Calculated properties

Compound & Symmetry & Case & Functional & Calculated smallest direct gap [eV] & experiment \\
\hline
β-TeO3 & - & under uniaxial strain of +0.8% in the [0001] direction & evGW@r2SCAN & 3.971 & - \\
cubic MgO2 & - & ε_biax = -1.5% in the (001) plane & r2SCAN & 4.856 & MgO2 (Pa-3): optical gap 4.41 eV (nanostructure, UV-Vis absorption) \\
TiAg3F7 & R3m & - & PBEsol & 1.453 & - \\
Ga4BAs5 & I-4m2 & - & HSEsol & 1.205 & - \\